{"formula": "zinc-blende InP", "sg": "F-43m", "case": "interstitial palladium atom", "xc": "G0W0@r2SCAN + r2SCAN+rVV10 relaxation energies", "remark": "a lower state may be missing; less sure for a partly filled d or f shell; not converged with the cell's size; not checked against measurements", "transition level above valence band (+1/0) [eV]": 0.17}
{"formula": "an isolated pair of neutral V and Br atoms", "case": "lowest electronic state found, relative to the separate atoms", "xc": "scalar-relativistic ωB97M-V", "remark": "not checked against measurements", "interaction energy (0.25 Å apart) [eV]": 8565.2, "interaction energy (0.3 Å apart) [eV]": 5599.2, "interaction energy (0.35 Å apart) [eV]": 3882.7, "interaction energy (0.4 Å apart) [eV]": 2665.1, "interaction energy (0.45 Å apart) [eV]": 1862.8, "interaction energy (0.5 Å apart) [eV]": 1343.9}
{"formula": "Ga2O3 in the amorphous state", "case": "O atom (neighbours Ga at 1.86 Å (which has 4 O), Ga at 1.93 Å (5 O), Ga at 2.02 Å (5 O); 2.68 Å from the defect) at an O vacancy holding one H (charge 0; as H on metal; the missing O was bonded to 3 Ga; nearest metals Ga at 1.4 Å, Ga at 1.8 Å, Ga at 2.6 Å, Ga at 3.4 Å and Ga at 3.5 Å)", "xc": "r2SCAN", "remark": "not checked against measurements; a learned potential made the glass; this form is never the stable one in HSE06", "isotropic ¹⁷O hyperfine coupling [MHz]": -89.0, "principal ¹⁷O hyperfine value (smallest in size) [MHz]": -65.0, "principal ¹⁷O hyperfine value (middle in size) [MHz]": -66.0, "principal ¹⁷O hyperfine value (largest in size) [MHz]": -136}
{"formula": "bixbyite In2O3", "case": "cobalt-on-indium substitution, charge 0, spin 2, on the In site with 6 O at a mean 2.18 Å, about S6 symmetry", "xc": "DD-PBE0 on HSE06 geometries", "net spin on all the Co atoms [electrons]": 3.22, "net spin on all the In atoms [electrons]": 0.02, "net spin on all the O atoms [electrons]": 0.76}
{"formula": "FeBr(H2O)5²⁺ (aq)", "case": "octahedral, sextet", "xc": "ωB97M-V/SMD//B3LYP-D4 with 12 explicit outer waters", "total intrinsic atomic orbital charge on the outer waters [e]": 0.83}
{"formula": "amorphous indium-gallium oxide (2:1 In:Ga)", "case": "random atom, defect-free", "xc": "LAK ΔSCF on r2SCAN geometries", "remark": "not checked against measurements; a learned potential made the glass", "core-level In 3d binding-energy shift (relative to its element's mean in the defect-free film, highest of 4 sites) [eV]": -0.02, "scatter (1σ) of the core-level In 3d binding-energy shift (over 4 sites) [eV]": 0.03, "core-level O 1s binding-energy shift (relative to its element's mean in the defect-free film, mean over 16 sites) [eV]": 0.20, "core-level O 1s binding-energy shift (relative to its element's mean in the defect-free film, lowest of 16 sites) [eV]": -0.72, "core-level O 1s binding-energy shift (relative to its element's mean in the defect-free film, highest of 16 sites) [eV]": 1.06, "scatter (1σ) of the core-level O 1s binding-energy shift (over 16 sites) [eV]": 0.58}
{"formula": "amorphous Si3N4 with 4.3 NH2 and 4.3 NH per 100 Å² of surface", "case": "reaction MoO2Br2 → MoO2Br2* (in which the surface's Si-N bond parts) at a full inhibitor layer of acetylacetone (enol) (bound by Hacac + NH2* → C5H7O2* + NH3; 3.4 per nm²), less one molecule per cell,, 1.16 nm² cell, gas at 10 Pa", "xc": "transition-state theory on optB88-vdW//r2SCAN+rVV10", "remark": "not checked against measurements; an unconfirmed saddle; its edge-sharing tetrahedra may be unusually reactive; one patch of a glass that a learned potential made; the slab has a lower form; with estimated vibrations", "log10 of the net rate per site in s⁻¹, ignoring competing reactions (250 °C)": -9.6, "log10 of the net rate per site in s⁻¹, ignoring competing reactions (400 °C)": -7.5, "log10 of the net rate per site in s⁻¹, ignoring competing reactions (550 °C)": -6.9}
{"formula": "orthorhombic GeNbPt", "sg": "Pnma", "case": "axes b < a < c", "xc": "r2SCAN", "lattice constant a [Å]": 6.521, "lattice constant b [Å]": 3.907, "lattice constant c [Å]": 7.550, "experiment": "a = 6.447, b = 3.927, c = 7.502 Å (powder XRD, on the paper's own axes)"}
{"formula": "hydroxylated monoclinic HfO2(-111), with 2.3 terminal OH and 2.3 bridging OH per nm²", "case": "C atom (in C9H17HfN2O3; bonded to 3 H and N; one of 4 alike) of the adsorbed product of the step O-Hf(C5H5)(NMe2)2* + O3 → O-Hf(NMe2)2(C5H5O3)* (earlier: HfCp(NMe2)3 binds at O-H and loses NMe2 as HNMe2), coverage 0.76 per nm²", "xc": "HSE06 ΔSCF on r2SCAN+rVV10 geometries", "remark": "not checked against measurements; the product may have lower forms", "core-level C 1s binding-energy shift (relative to C bonded to 3 H and N in gaseous HfCp(NMe2)3) [eV]": -0.67}
{"formula": "polar orthorhombic (Pca21) Hf0.5Zr0.5O2 with La on 6.25% of the cation sites and compensating vacancies on 1.56% of the O sites", "case": "(111) film at 0% biaxial strain, one quasi-random Hf15Zr15La2O63 cell", "xc": "HSE06 on r2SCAN+rVV10 geometries", "remark": "not checked against measurements", "calculated band gap (counting any defect levels) [eV]": 5.0}
{"formula": "atomic Al adsorbed on Ni(111)", "xc": "r2SCAN+rVV10//rev-vdW-DF2", "remark": "the same calculation in rev-vdW-DF2 missed its lab check", "formation energy (against Al(s)) [eV]": -0.38}
{"formula": "electron-attachment-induced fragmentation of vapor-phase SeF6 into SeF5⁻ and neutral F", "xc": "r2SCAN-D4//ωB97X-D3(BJ)", "remark": "not checked against measurements", "thermochemical threshold energy at 0 K [eV]": -1.44}
{"formula": "underdense amorphous InGaZnO4 of density 4.75 g/cm³", "case": "O atom (bonded to 2 Ga and 2 Zn; 3.72 Å from the defect) at interstitial H (charge -1; as a hydroxyl; nearest metals Ga at 2.4 Å, Ga at 2.5 Å, Zn at 2.5 Å, Zn at 3.2 Å and In at 3.4 Å)", "xc": "HSE06 on r2SCAN geometries", "remark": "such values missed their lab check; a learned potential made the glass; metals trap two of the electrons, and in HSE06 such forms are almost never as stable as charge +1; includes a lasting rearrangement of the glass; the sign means little, as η is near 1", "quadrupole coupling C_Q of ¹⁷O [MHz]": -2.27}
{"formula": "isolated system of one neutral arsenic atom and one neutral molybdenum atom", "case": "lowest electronic state found, classical scattering by the repulsive part of the potential, As striking Mo at rest, by laboratory energy", "xc": "scalar-relativistic r2SCAN", "remark": "not checked against measurements", "nuclear stopping cross section (at 178 eV) [eV Å²]": 395, "nuclear stopping cross section (at 534 eV) [eV Å²]": 736, "nuclear stopping cross section (at 1781 eV) [eV Å²]": 1310, "nuclear stopping cross section (at 5343 eV) [eV Å²]": 2110}
{"formula": "orthorhombic IrSi", "sg": "Pnma", "case": "O trapped at a vacancy of Si, O next to 2 Si and 1 Ir", "xc": "r2SCAN", "vibrational energy ħω of O in the fixed host (lowest of three modes) [meV]": 45, "vibrational energy ħω of O in the fixed host (middle of three modes) [meV]": 46, "vibrational energy ħω of O in the fixed host (highest of three modes) [meV]": 53}
{"formula": "the gas-phase dissociation InH2(SiMe3)⁺ (in loosely held pieces) → InH2 + SiMe3⁺", "xc": "ωB97M-V//ωB97X-D3(BJ)", "remark": "not checked against measurements", "dissociation energy at 0 K [eV]": 2.09}
{"formula": "Mo(C6H6)2 adsorbed on the Mo(111) surface", "xc": "rev-vdW-DF2", "zero-point energy change on adsorption [eV]": -0.11, "net Bader charge on the adsorbate [e]": -0.54, "work function change on adsorption (one adsorbate per 1.55 nm²) [eV]": -0.80, "highest harmonic wavenumber of the adsorbate [cm-1]": 3095}
{"formula": "a-Al2O3 slab with 7.2 surface OH per nm²", "case": "reaction Ru(tmm)(CO)3 → Ru(tmm)(CO)2* + CO (Ru(tmm)(CO)3 = tricarbonyl(trimethylenemethane)ruthenium) at a full inhibitor layer of acetic acid (bound by AcOH + OH* → C2H3O2* + H2O; 5.4 per nm²), 1.11 nm² cell, gas at 10 Pa", "xc": "transition-state theory on rev-vdW-DF2//r2SCAN+rVV10", "remark": "not checked against measurements; a higher saddle may lie on the way; a surface atom is drawn up, over an unknown barrier; an unconfirmed saddle; one patch of a glass that a learned potential made; the reference layer relaxed to a lower form; the slab has a lower form; with estimated vibrations", "log10 of the rate constant of the reaction from the adsorbed state in s⁻¹ (250 °C)": -15.9}
{"formula": "reaction Ru(cod)* + O* → Ru* + cyclo[CH(O)CH2CH2CHCHCH2CH2CH]* on Ru(0001)", "case": "cod: 1,5-cyclooctadiene", "xc": "harmonic transition-state theory on optB88-vdW//rev-vdW-DF2", "remark": "the same calculation in rev-vdW-DF2 missed its lab check on barriers; the saddle is only one stage's, and another may be higher; the barrier may be too low, as DFT didn't follow the whole path; DFT didn't follow the whole path", "log10 of the forward rate constant in s⁻¹ (200 °C, per site at unit coverages)": -15.0, "log10 of the forward rate constant in s⁻¹ (300 °C, per site at unit coverages)": -10.2, "log10 of the forward rate constant in s⁻¹ (400 °C, per site at unit coverages)": -6.8, "log10 of the backward rate constant in s⁻¹ (300 °C, per site at unit coverages)": -0.1}
{"formula": "diamond cubic Si", "case": "substitutional magnesium, net spin 1 μB at charge -1 and 0 μB at charge -2", "xc": "HSE06 + one-dimensional multiphonon theory", "remark": "from an extrapolated curve; other routes probably dominate; such values missed their lab check badly, and real capture can be far faster", "direct multiphonon capture cross-section at 300 K (hole capture at charge -2) [cm²]": 9.4e-21, "direct multiphonon capture cross-section at 150 K (hole capture at charge -2) [cm²]": 3.9e-22, "direct multiphonon capture cross-section at 450 K (hole capture at charge -2) [cm²]": 1.3e-19, "direct multiphonon capture coefficient at 300 K (hole capture at charge -2) [cm³/s]": 1.5e-13, "activation energy of the capture cross-section near 300 K (hole capture at charge -2) [eV]": 0.16}
{"formula": "P21/c Hf0.5Zr0.5O2 with 12.5% of the cations replaced by Ce", "case": "clamped to the polar phase's (001) plane at -2% biaxial strain, in its own lowest orientation, one quasi-random Hf14Zr14Ce4O64 cell", "xc": "r2SCAN+rVV10", "remark": "the monoclinic phase is strongly distorted", "density [g/cm³]": 7.981, "effective polar phonon frequency [cm-1]": 326}
{"formula": "isolated system of one neutral lithium atom and one neutral strontium atom", "case": "lowest electronic state found, the interaction energy over the bare nuclei's repulsion", "xc": "scalar-relativistic r2SCAN", "remark": "not checked against measurements", "screening function (1.4 Å apart)": 0.00769, "screening function (1.5 Å apart)": 0.00608, "screening function (1.6 Å apart)": 0.00492, "screening function (1.8 Å apart)": 0.00348, "screening function (2 Å apart)": 0.00248, "screening function (2.2 Å apart)": 0.00172}
{"formula": "the gas-phase dissociative ionization e⁻ + RhCl2(OH) → RhCl2 + OH⁺ + 2 e⁻", "xc": "PBE0-D3(BJ)//ωB97X-D3(BJ)", "remark": "not checked against measurements; a ground state's spin is unsure", "thermochemical threshold energy at 0 K [eV]": 15.06}
{"formula": "H at an interstitial site in amorphous Ga-Zn oxide (Ga:Zn = 5:1 at. ratio)", "xc": "HISS", "remark": "a learned potential made the glass; not checked against measurements; some of its traps are shallow in r2SCAN, and may ionise in a larger cell", "standard deviation over sites of the energy as a hydroxyl beside two trapped electrons less that as a hydride (charge -1) [eV]": 0.39}
{"formula": "the reaction CHCHC(O)CHCC* + O* → CCHC(O)CHCC* + OH* on Rh(211)", "xc": "harmonic transition-state theory on optB88-vdW//rev-vdW-DF2", "remark": "the same calculation in rev-vdW-DF2 missed its lab check on barriers", "log10 of the forward rate constant in s⁻¹ (200 °C, per site at unit coverages)": -0.5, "log10 of the forward rate constant in s⁻¹ (300 °C, per site at unit coverages)": 1.8, "log10 of the forward rate constant in s⁻¹ (400 °C, per site at unit coverages)": 3.4, "log10 of the backward rate constant in s⁻¹ (300 °C, per site at unit coverages)": -1.5}
{"formula": "ZrO2:Ge (polar orthorhombic, Pca2_1) with Ge on 3.12% of cation sites and 3.12% of O sites vacant, the vacancies uncompensated", "case": "stress-free, one quasi-random Zr31GeO62 cell, uniform polarization reversal with the polar and spacer layers swapping roles", "xc": "r2SCAN", "remark": "not checked against measurements", "switching barrier [meV per formula unit]": 32.7, "energy of the reversed state relative to the start, with the dopants left in place [meV per formula unit]": 10.4, "spontaneous polarization (half the charge switched along c) [μC/cm²]": 49.1}
{"formula": "elementary step Ta(NH3)F2* → Ta(NH3)F* + F* on the N-terminated (10-11) surface of ε-phase TaN", "xc": "harmonic transition-state theory on optB88-vdW//rev-vdW-DF2", "remark": "the same calculation in rev-vdW-DF2 missed its lab check on barriers", "log10 of the forward rate constant in s⁻¹ (200 °C)": 3.7, "log10 of the forward rate constant in s⁻¹ (300 °C)": 5.3, "log10 of the forward rate constant in s⁻¹ (400 °C)": 6.5, "log10 of the backward rate constant in s⁻¹ (300 °C, per site at unit coverages)": 2.7}
{"formula": "HCl–graphene adsorption complex (freestanding sheet)", "case": "coverage 0.77 per nm², intact", "xc": "r2SCAN+rVV10", "shortest nonbonded distance from adsorbate H to surface C [Å]": 2.43, "largest change in Cl-H bond length on adsorption [Å]": 0.007}
{"formula": "cubic BN", "case": "oxygen-on-nitrogen substitution, charge +1, no free-carrier scattering", "xc": "HSE06 (partly with r2SCAN force constants) + T-matrix and Boltzmann transport", "remark": "the same calculation in r2SCAN missed its lab check on dopants that give free carriers; the defect's scattering is probably a little low", "threshold defect concentration (lowering the lattice thermal conductivity at 300 K by 10%) [cm⁻³]": 4e+19, "threshold defect concentration (lowering the lattice thermal conductivity at 300 K by 50%) [cm⁻³]": 8.4e+20}
{"formula": "interstitial Rh in 42% H a-SiC:H", "case": "charge +3, mean over cells' lowest sites", "xc": "r2SCAN", "remark": "the glass is a bond-switching model; charge or spin leaves the guest in some cells", "net spin moment [μB]": 0}
{"formula": "RuAl (CsCl prototype), Σ5 (310)[001] symmetric tilt GB, Sn on Ru site", "case": "substituting for Ru 1.7 Å from the boundary plane, one solute atom per 0.84 nm²", "xc": "r2SCAN", "remark": "not checked against measurements", "segregation energy from a substitutional site in bulk RuAl (negative if bound) [eV]": 0.28}
{"formula": "bare ruthenium(0001) versus amorphous HfO2, OH coverage 6.7 nm⁻²", "case": "initial uptake of tetrakis(dimethylamido)hafnium after the inhibitor acetylacetone (enol) (100 Pa; a full layer wherever it stays), precursor at 10 Pa", "xc": "transition-state theory on optB88-vdW//r2SCAN+rVV10 (no better than guessing on published processes)", "remark": "r2SCAN+rVV10 missed its lab check on sticking probabilities; first steps on ideal surfaces, not a film's selectivity; one patch of a glass that a learned potential made; the limits are for a further step that takes 1 s or no time; this approach missed its lab check on selectivity; uptake on HfO2 may be too low", "lower limit of log10 of the uptake rate on Ru(0001) over that on HfO2 (150 °C)": 9.1, "lower limit of log10 of the uptake rate on Ru(0001) over that on HfO2 (250 °C)": 7.3, "lower limit of log10 of the uptake rate on Ru(0001) over that on HfO2 (350 °C)": 6.1, "upper limit of log10 of the uptake rate on Ru(0001) over that on HfO2 (150 °C)": 15.2, "upper limit of log10 of the uptake rate on Ru(0001) over that on HfO2 (250 °C)": 15.0, "upper limit of log10 of the uptake rate on Ru(0001) over that on HfO2 (350 °C)": 13.3}